Calculated properties

rev-vdW-DF2 gives Y4C2Cl in R-3m a volume of 21 Å³/atom.

r²SCAN gives orthorhombic Ge1 Mg1 Pt2 in #63 a volume of 16 Å³/atom.

r²SCAN gives BaIn6 in I4/mmm a volume of 30 Å³/atom.

r2SCAN+U predicts that Ag2NiCrF7 weberite has a volume of 13 Å³/atom.

r²SCAN gives hexagonal Hf4 In1 N3 in #194 a volume of 14 Å³/atom.

r2SCAN+U+rVV10 gives orthorhombic Mn1 O4 Se1 in #62 a volume of 13 Å³/atom. Experimentally, Mn1 O4 Se1 (Pnma) has a volume of 13.39 Å³/atom (diffraction).

r2SCAN+rVV10 predicts that TlTeS in P21/c has a volume of 31 Å³/atom.

r2SCANh gives trigonal Ag17 Al9 In9 Li1 O36 in #156 a volume of 13 Å³/atom.

r²SCAN gives orthorhombic Gd2 O5 Sn1 in #62 a volume of 15 Å³/atom.

HSE06 gives monoclinic Bi1 O4 Sc1 in #13 a volume of 12 Å³/atom.

r2SCAN+rVV10 gives PHSF2 in P21/c a volume of 16 Å³/atom.

r²SCAN predicts that cubic As7 In8 Sb1 in #216 has a volume of 29 Å³/atom.

r²SCAN gives monoclinic Dy2 Ir2 Sn1 in #15 a volume of 21 Å³/atom.

r²SCAN gives orthorhombic Ca3 Pt1 Zn2 in #62 a volume of 26 Å³/atom.

r2SCAN+rVV10 predicts that monoclinic Ag1 Te1 Y4 in #11 has a volume of 28 Å³/atom.

r2SCAN+U predicts that BaV2(P2O7)2 in P-1 has a volume of 14 Å³/atom. In the lab, BaV2(P2O7)2 (C2/c) shows a volume of 12.52 Å³/atom (diffraction).

HSE06 predicts that MgGeO3 ilmenite has a volume of 10 Å³/atom. Measurements on it find a volume of 9.67 Å³/atom (diffraction).

r2SCAN+rVV10 gives BiSbTe in Pnma a volume of 33 Å³/atom.

r2SCANh gives monoclinic Cd1 Hg7 S32 Zn24 in #8 a volume of 21 Å³/atom.

r2SCAN+rVV10 predicts that SrAu2Ge2 in I4/mmm has a volume of 21 Å³/atom. Measurements on it find a volume of 21.05 Å³/atom (diffraction).

r2SCAN+rVV10 predicts that monoclinic As2 Ba1 O6 in #15 has a volume of 14 Å³/atom.

r²SCAN predicts that MnCoSi2 in P21 has a volume of 11 Å³/atom.

r2SCAN+rVV10 predicts that La3BiO in Pm-3m has a volume of 26 Å³/atom.

r²SCAN predicts that orthorhombic Al1 Li1 Se2 in #33 has a volume of 23 Å³/atom.